Crystal & Symmetry & System & Theory & Remark & Result & measured \\
\hline
B1 YS & - & in the ErS lattice & MACE-MPA-0 (machine-learned potential) & without LO-TO splitting & highest zone-center phonon frequency 265 cm-1 & - \\
IrCo3Si4 & R3 & - & SevenNet-0 (machine-learned potential) & - & bulk modulus 205 GPa & - \\
Si3GeSn2 & Imm2 & ε_[010] = -1%, uniaxial & GFN1-xTB (tight binding) & - & energy relative to the unstrained cell 0.617 meV/atom; uniaxial stress, positive in tension -0.776 GPa & - \\
rock salt YN & Fm-3m & - & GW (G0W0@PBE) & - & calculated smallest direct gap 1.091 eV & smallest direct gap 1.45 eV (powder, optical absorption edge) \\
defect chalcopyrite CdIn2Te4 & I-4 & - & PBEsol & - & lattice constant a 6.236 Å; lattice constant c 12.42 Å; density 5.861 g/cm³; mean distance to the nearest neighbour 2.809 Å & a = 6.205, c = 12.401 Å (X-ray diffraction), density 5.9 g/cm³ (defect chalcopyrite) \\
InBiGe2P4 & I-4 & - & PBE & - & density 5.046 g/cm³; mean distance to the nearest neighbour 2.474 Å; lattice constant a 6.487 Å; lattice constant c 9.275 Å; mean distance from the In site to its 4 nearest neighbours 2.720 Å & - \\
Zr2GeSiS2 & P-4m2 & - & PET-OMat-S (machine-learned potential) & - & lowest optical phonon at the zone centre (negative if imaginary) 126.5 cm⁻¹ & - \\
GeH2 & P43212 & - & HSE06@PBE & - & calculated smallest direct gap 1.999 eV & - \\